Computed values

When neutral interstitial gallium (Ga_i) in Al2GaAs3 (#156) (24-atom cell) is calculated with r²SCAN, the largest shift of a host atom is 0.185 Å.
We ran GGA-PBEsol on Al8Cu2RuCo (#139) and found that its calculated band gap is 0.0 eV.
When TaNb2CN2 (Immm) is calculated with PET-OMAD-S (machine-learned potential), the formation energy is -1.0 eV/atom.
We ran GGA-PBEsol on the (10-10) surface of NaLi2H3 (P-3m1) (10.5 Å film) and found that its electron affinity is 1.3 eV.
We ran PBE+D3(BJ) on Bi4S3Se3 (#12) (remark: doubtful: the gap is so narrow that the bands may be inverted) and found that its hole mass (harmonic mean over directions) is 0.152 m_e.
We ran r²SCAN+rVV10 on the (100) surface of stishovite (SiO2) (P42/mnm) (8.4 Å film) and found that its electron affinity is 3.7 eV. In experiments on SiO2 (amorphous), the electron affinity is 0.9 eV (298 K).
We ran DFT-LDA on the (100) surface of ZrO2 (P42/nmc) (10.8 Å film) and found that its calculated band gap is 3.2 eV. In the lab, bulk ZrO2 (tetragonal, P42/nmc) shows a band gap of 5.8 eV.
We ran r²SCAN+D3(BJ) on a 2D slab of Pt2SnS2Se4 (#5) (2 layers) and found that its electron affinity is 4.5 eV.
When a TiHfO4(100) slab (#12) (15.0 Å film) is calculated with GGA-PBEsol, the calculated band gap is 2.0 eV. In the lab, TiHfO4 (orthorhombic, Pbcn) shows an optical gap of 3.42 eV (film, annealed, indirect allowed transition, XPS Hf:Ti 0.38:0.62, optical absorption).
We ran GGA-PBEsol on the (110) surface of Fe2PtPd (Pmmm) (4.3 Å film) and found that its density of states within about 0.2 eV of the Fermi level is 0.896 states/eV per atom, its spin polarisation near the Fermi level is -63.97 % and its largest spin moment on one atom is 2.969 μB.
We ran r²SCAN on neutral antisite antimony on the nickel sublattice (SbNi) in half-Heusler NiLuSb (24-atom cell) (remark: doubtful) and found that its net spin moment of the cell is 0.318 μB and its largest spin moment on one atom is 0.028 μB.
When anhydrite-type NaO4Cl is calculated with SevenNet-0 (machine-learned potential), the formation energy is -0.6 eV/atom. Experimentally, NaO4Cl (Cmcm) has a formation enthalpy of -383.3 kJ/mol (298 K).
When the (0001) surface of Mn3Sn (P63/mmc) (4.2 Å film) is calculated with GGA-PBEsol, the surface energy is 1.8 J/m2.
When Si5C3Ge2 (#8) is calculated with AM05, the density of states within about 0.4 eV of the Fermi level is 0.120 states/eV per atom.
We ran SevenNet-0 (machine-learned potential) on Ag2BrCl (#123) and found that its volume is 24 Å³/atom.
When neutral antisite aluminum on the gold sublattice (AlAu) in Al3AuLa (#107) (25-atom cell) is calculated with GGA-PBEsol, the density of states within about 0.4 eV of the Fermi level is 0.269 states/eV per atom.
When neutral antisite boron on the silicon sublattice (BSi) in LiBSiO4 (#82) (35-atom cell) is calculated with GGA-PBEsol, the net spin moment of the cell is 1 μB and the largest spin moment on one atom is 0.152 μB.
We ran HSE06@PBE on neutral interstitial silicon (Si_i) in β-Si3N4 (28-atom cell) and found that its calculated widest gap near the Fermi level is 2.041 eV and its calculated gap between filled and empty levels is 1.942 eV. In the lab, undoped Si3N4 (amorphous) shows a band gap of 5.0 eV (298 K).
When an indium atom occupying a tin lattice site (InSn) (next to 6 S) in Sn3TiS7Se (#8) (1 in 6) is calculated with revTPSS (remark: doubtful: it includes the strain energy of another functional's geometry), the substitution energy is 0.7 eV.
When the (010) surface of alumotantite (TaAlO4) (16.9 Å film) is calculated with GGA-PBEsol, the mean distance to the nearest neighbour is 1.854 Å, the distance between the film's outermost nuclei is 15.70 Å and the shortest distance between two atoms is 1.770 Å.
When an antimony atom occupying an arsenic lattice site (SbAs) in rock-salt YAs (#225) (1 in 16) is calculated with r²SCAN, the density of states within about 0.4 eV of the Fermi level is 0.080 states/eV per atom.
We ran GGA-PBEsol on TaNbAsP (Imm2) (remark: doubtful: it includes the strain energy of another functional's geometry) and found that its formation energy is -0.8 eV/atom.
When GaInN2 (#115) is calculated with GGA-PBE, the shear modulus (Hill average) is 71.66 GPa, the Young's modulus (Hill average) is 184.1 GPa, the energy of mixing from InN and GaN in the F-43m structure is 48.17 meV/atom, the Poisson's ratio (Hill average) is 0.284, the longitudinal speed of sound in a polycrystal is 6.100 km/s and the transverse speed of sound in a polycrystal is 3.349 km/s.
When Ga2Al2GeO8 (C2/m) is calculated with DFT-LDA, the hole mass (harmonic mean over directions) is 2.689 m_e.
When Ni3Fe (#225) is calculated with EAM (force field), the volume is 11 Å³/atom. In the lab, Ni3Fe (Pm-3m) shows a volume of 11.14 Å³/atom (diffraction).
When AlFe (#221) is calculated with GGA-PBE, the formation energy is -0.3 eV/atom. Measurements on it find a formation enthalpy of -0.265 eV/atom (298 K).
When a mercury atom occupying an aluminum lattice site (HgAl) in AlGaAs2 (#156) (under -0.8% of biaxial strain in the (0001) plane, 1 in 9) is calculated with GGA-PBEsol, the lattice constant a is 3.979 Å, the lattice constant c is 6.686 Å, the mean distance from the doped site to its 4 nearest neighbours is 2.582 Å and the change in volume per atom is 0.908 %.
When a B2 AlSc(110) slab (#221) (11.8 Å film) is calculated with WC, the work function is 3.8 eV.
We ran GGA-PBEsol on a (110)-oriented slab of RhMg (about 11 Å thick) and found that its work function is 4.4 eV.
We ran PET-OMat-S (machine-learned potential) on a CuNiCo(100) slab (#44) (3.7 Å film) and found that its surface energy is 2.2 J/m2.
We ran HSE on a (11-20)-oriented slab of CrNaSe2 (about 8 Å thick (on the ordered crystal's own axes)) and found that its calculated band gap is 1.1 eV.
When ZnLaPO (#129) (under -2.4% of biaxial strain in the (001) plane (on the ordered crystal's own axes)) is calculated with GGA-PBE, the lattice constant a is 3.948 Å and the lattice constant c is 9.133 Å. As measured, unstrained ZnLaPO (P4/nmm) has a = 4.04, c = 8.908 Å (powder).